First-principles data

CsY2TlTe4 (P-6m2), +1.2% isotropic strain within the (0001) plane by hybrid DFT (HSE06) -> mean electron mass 0.53 electron masses
B2 NiTi (Pm-3m), at 16 GPa by WC -> density of states within about 0.2 eV of the Fermi level 1.268 states/eV per atom, mean Fermi velocity 3.722 10⁵ m/s
PtNi3Ge2 (P4mm) by PET-OMat-S (machine-learned potential) -> bulk modulus 173 GPa
H2Ca2O3 (P-3m1), uniaxial [11-20] strain of +0.8% by r2SCAN+rVV10 -> median energy of the optical transitions 10.41 eV, energy relative to the unstrained cell 0.195 meV/atom, uniaxial stress, positive in tension 0.947 GPa
PdNi7Ge4 (P-3m1) by r2SCAN+rVV10 -> energy of formation -0.27 eV per atom
NaBrF6 (R-3m) by AM05 (remark: doubtful) -> mean electron mass 1.77 electron masses
Cs (Im-3m) by DFT (LDA) -> elastic constant C44 4.05 GPa, Poisson's ratio (Hill average) 0.289 [experiment: C44 = 1.44 GPa (bcc, single crystal, 280 K), Poisson's ratio = 0.3 (bcc)]
Ti2Sb (Pnma) by r2SCAN+rVV10 (remark: doubtful: it includes the strain energy of another functional's geometry) -> energy of formation -0.54 eV per atom
HfNb2MoC4 (C2/m), uniaxial [001] strain of +0.75% by hybrid DFT (HSE06) -> calculated band gap 0.00 eV
Hf5Pt4Au (P4/mmm) by LDA (VWN) -> density of states within about 0.2 eV of the Fermi level 0.874 states/eV per atom
C14H4F6N4 (P-1) by r2SCAN+D3(BJ) (remark: doubtful: two programs disagree under rVV10) -> lattice constant a 4.618 Å [experiment: a = 4.693, b = 8.435, c = 8.485 Å (single crystal, 100 K, single-crystal X-ray diffraction, on the paper's own axes)]
HfZrTaTe6 (R3) by rev-vdW-DF2 -> density of states within about 0.2 eV of the Fermi level 0.537 states/eV per atom
ordered Ba0.75Sr0.25CuO2 (Cm), (010) in-plane biaxial strain of +3%, no out-of-plane cell relaxation by DFT (r2SCAN) -> mean in-plane stress, positive in tension 5.527 GPa
Ti2MoWAg6Al6 (Fmmm), -2.4% uniaxial strain along [010] by DFT (LDA) -> calculated band gap 0.00 eV
CsBaH3 (Pm-3m) by DFT (r2SCAN) -> volume 27.9 Å³ per atom
VFeCoSi (P4222) by PBEsol+DMFT -> largest lasting moment of a d shell in the paramagnet 0.435 μB, largest instantaneous moment of a d shell 1.858 μB, mass enhancement of the quasiparticles 1.636